Computed values

With r2SCAN+rVV10, we obtain for zinc selenate (space group I41/a) (remark: without LO-TO splitting) a top optical phonon of 841 cm⁻¹.
Calculations on Au4CuY (space group R3m) with PBEsol yield a density of states within about 0.2 eV of the Fermi level of 0.519 states/eV per atom, a shear modulus (Hill average) of 36.44 GPa, a Young's modulus (Hill average) of 100.8 GPa, an elastic constant C11 of 188.3 GPa, an elastic constant C12 of 125.0 GPa and an elastic constant C13 of 115.0 GPa.
Calculations on Zn2MnBa2As2O2 (space group I4/mmm) (+0.5% equibiaxial strain in (001)) with r2SCAN yield a strain normal to the (001) plane of -0.498 %.
With optB88-vdW, we obtain for 2H-MoTe2 (space group P63/mmc) a volume of 27.5 Å³ per atom. Experimentally, MoTe2 (P63/mmc) has a volume of 24.96 Å³/atom (diffraction).
With PET-OMAD-S (machine-learned potential), we obtain for B2 AlSc a shear modulus (Hill average) of 43.71 GPa, a Young's modulus (Hill average) of 109.6 GPa, an elastic constant C11 of 92.82 GPa, an elastic constant C12 of 65.12 GPa, an elastic constant C44 of 89.63 GPa and a Poisson's ratio (Hill average) of 0.254.
With WC, we obtain for rutile hafnium oxide (+2% (001) biaxial strain, out-of-plane dimension fixed) a calculated band gap of 3.80 eV. In the lab, unstrained HfO2 (phase not stated) shows a band gap of 5.6 eV.
Calculations on Co3Ni2 (space group I4/mmm) with r2SCAN yield a volume of 10.8 Å³ per atom.
Calculations on HfWSi (space group Ima2) with vdW-DF-C09 yield a density of states within about 0.2 eV of the Fermi level of 0.520 states/eV per atom.
Calculations on ZrAgIn (space group P63/mmc) with PBEsol yield a bulk modulus of 111 GPa.
With r2SCAN, we obtain for Cd3BeSeTe3 (space group Pmm2) a mean electron mass of 0.12 electron masses.
Calculations on AlGa4AgTe8 (space group P-42m) with LDA yield an elastic constant C33 of 50.08 GPa, an elastic constant C44 of 20.99 GPa, a Poisson's ratio (Hill average) of 0.289, a longitudinal speed of sound in a polycrystal of 3.313 km/s, a transverse speed of sound in a polycrystal of 1.806 km/s and an elastic Debye temperature of 193.7 K.
With BLYP, we obtain for GaCo2LiO4 (space group I-42m) (remark: not the ground state) a net moment of 0.75 μB per atom.